Computed values

* aluminium antimonate (P3₁21, #152), at 1.5 GPa: DFT-PBE computed energy band gap 2.63 eV
* gold monoiodide (P4₂/ncm, #138): PBE0 computed energy band gap 2.56 eV
* MgCoF₄ (Cmmm, #65): vdW-DF-cx computed energy band gap 0.15 eV
* α-Si3N4 (P31c): PBE0@PBE computed energy band gap 6.83 eV; vs measured: optical gap = 5.6 eV (powder, diffuse reflectance edge)
* ordered RbCl₀.₅Br₀.₅ (P4/mmm, #123), +3% biaxial strain in the (001) plane, other dimensions held: DFT-PBEsol computed energy band gap 3.80 eV
* ordered Mg₀.₂₅Cd₀.₇₅O (P3m1, #156), +0.5% uniaxial strain along [0001]: AM05 (remark: doubtful: the gap is so narrow that the bands may be crossed or inverted) computed energy band gap 0.12 eV
* TaNbO₅ (Pmc2₁, #26): HSE06@PBE computed energy band gap 4.55 eV
* ordered MoSe₀.₅Te₁.₅ (P3m1, #156): HSE06@PBE computed energy band gap 0.86 eV
* LiAgBi2O6 (R32): DFT-PBEsol computed energy band gap 0.00 eV
* Pb₂SnSe₄ (Ama2, #40): AM05 computed energy band gap 1.15 eV
* Mg₂CdZnS₄ (P4/mmm, #123): RPBE computed energy band gap 0.00 eV
* lead monoxide (Pmn2₁, #31), +1.6% biaxial strain in the (010) plane: GLLB-SC computed energy band gap 3.41 eV; vs measured: PbO (P4/nmm): band gap = 1.94 eV (an indirect gap, at 300 K, by optical absorption, on a single crystal)